crystal, space group, case, method, result, observed
ordered Hf0.5Zr0.5GeO4, "I-4, tetragonal", uniaxially strained by +1% along [110], DFT-PBE, c-axis lattice parameter 10.62 angstrom; mass density 7.032 g/cm³; average distance from each atom to its closest neighbor 1.854 angstrom; shortest Zr nearest-neighbour distance 2.146 angstrom; first-shell Zr bond distance (max.) 2.291 angstrom; avg. transverse strain εT -0.334 %, -
AgIn, "P-6m2, hexagonal", uniaxially strained by -1% along [11-20], DFT-PBEsol, c-axis lattice parameter 4.530 angstrom; mass density 9.290 g/cm³; average distance from each atom to its closest neighbor 2.915 angstrom; shortest In nearest-neighbour distance 2.915 angstrom; first-shell In bond distance (max.) 3.199 angstrom; avg. transverse strain εT 0.435 %, -
Li2GeTeO6, R3, -1% biaxial strain in the (11-20) plane, DFT-PBE, c-axis lattice parameter 13.11 angstrom; mass density 5.337 g/cm³; average distance from each atom to its closest neighbor 1.918 angstrom; shortest Ge nearest-neighbour distance 1.879 angstrom; first-shell Ge bond distance (max.) 1.977 angstrom; (11-20) out-of-plane strain 0.548 %, "unstrained Li2GeTeO6 (R3): a = 4.996, c = 14.335 Å (single crystal, 273 K, single-crystal X-ray diffraction)"
Ti2CO2, "I-4m2, tetragonal", uniaxially strained by +3% along [100], DFT-PBEsol, c-axis lattice parameter 11.53 angstrom; mass density 3.692 g/cm³; average distance from each atom to its closest neighbor 1.879 angstrom; shortest C nearest-neighbour distance 2.034 angstrom; first-shell C bond distance (max.) 2.044 angstrom; avg. transverse strain εT -1.639 %, -
Sc3Ta3Cd2, "P-4m2, tetragonal", +1% (100) biaxial strain, DFT-PBE, c-axis lattice parameter 8.581 angstrom; mass density 9.190 g/cm³; average distance from each atom to its closest neighbor 2.986 angstrom; shortest Ta nearest-neighbour distance 2.930 angstrom; first-shell Ta bond distance (max.) 3.195 angstrom; (100) out-of-plane strain -1.064 %, -
ordered BaHf0.5Zr0.5O3, "P4/mmm, tetragonal", uniaxially strained by +3% along [100], DFT-PBE, c-axis lattice parameter 4.196 angstrom; mass density 6.972 g/cm³; average distance from each atom to its closest neighbor 2.279 angstrom; shortest O nearest-neighbour distance 2.098 angstrom; first-shell O bond distance (max.) 2.144 angstrom; avg. transverse strain εT -0.692 %, -
VMnAs, P4/nmm, +2.25% biaxial strain in the (100) plane, DFT-PBEsol, c-axis lattice parameter 6.500 angstrom, "unstrained VMnAs (P4/nmm): a = 3.722, c = 6.483 Å (diffraction)"
RhCuAl4, "I422, tetragonal", uniaxially strained by -2% along [001], DFT-PBEsol, c-axis lattice parameter 4.891 angstrom, -